DFT results

Q: What does PBEsol give for wurtzite ZnO (space group P63mc) (+1.2% biaxial strain in the (0001) plane)?
A: The bulk modulus K is 139 GPa.
In experiments on unstrained ZnO (P63mc), the bulk modulus is 143 GPa.

Task: estimate the PBEsol result for CMoW (space group #160).
Answer: E_form -0.10 eV per atom

Task: estimate the SevenNet-0 (machine-learned potential) result for PdTe2 (space group P-3m1) (+1.6% biaxial strain in the (0001) plane) (remark: without LO-TO splitting).
Answer: maximum zone-center phonon frequency (no LO-TO splitting) 117 cm^-1

Q: What does PBEsol give for Lu (space group #194) (+1% uniaxial strain along [0001])?
A: The frequency of the lowest Γ-point optical mode (negative values denote imaginary frequencies) is 71.14 cm^-1, the ρ_ph(300 K) in the ab plane is 55.87 μΩ cm, the phonon resistivity ρ_ph parallel to c at T = 300 K is 26.59 μΩ cm, the λ_e-ph is 0.591 and the mean free path of electrons at 300 K is 2.549 nm.
Experimentally, unstrained Lu (P63/mmc) has a resistivity of 76.6 μΩ cm (in the basal plane, 295 K, handbook value), a resistivity of 34 μΩ cm (single crystal, along c, 298 K) and an electron–phonon coupling constant of 0.31.

Q: What does BLYP give for Pd2AuSbSn (space group P3m1)?
A: The density of states N(E) averaged over approximately E_F ± 0.2 eV is 0.451 states/eV per atom.

Task: estimate the r2SCAN result for cubic AsB (space group #216) (+2.4% biaxial strain in the (111) plane).
Answer: reciprocal of the direction-averaged inverse hole effective mass 0.238 m₀, strain-induced change in total energy 17.50 meV atom⁻¹ and half-trace of the in-plane stress tensor (compression negative) 8.178 GPa

Q: What does LDA give for Ga2ScN3 (space group I-4m2) (on the lattice of Ga2AlN3) (remark: doubtful)?
A: The CBM effective mass is 0.41 m₀.

Task: estimate the PET-OMAD-S (machine-learned potential) result for Li2CuAs (space group P63/mmc).
Answer: E_form -0.51 eV per atom

Q: What does PBEsol give for antifluorite Li2Se?
A: The average lattice thermal conductivity at 300 K is 11.10 W/(m·K) and the directionally averaged lattice thermal conductivity at 300 K without isotope scattering is 12.14 W/(m·K).

Task: estimate the PBEsol result for GeMgN2 (space group #166).
Answer: Debye temperature derived from elastic moduli 818.8 K

Task: estimate the LAK result for Si5Sn (space group #119) (-1.5% biaxial strain in the (001) plane).
Answer: volume per atom 22.3 Å³ per atom

Q: What does rigid-ion Morse (force field) give for rock-salt BaO (space group #225) (at 1.5 GPa)?
A: The volume per atom is 20.3 Å³ per atom.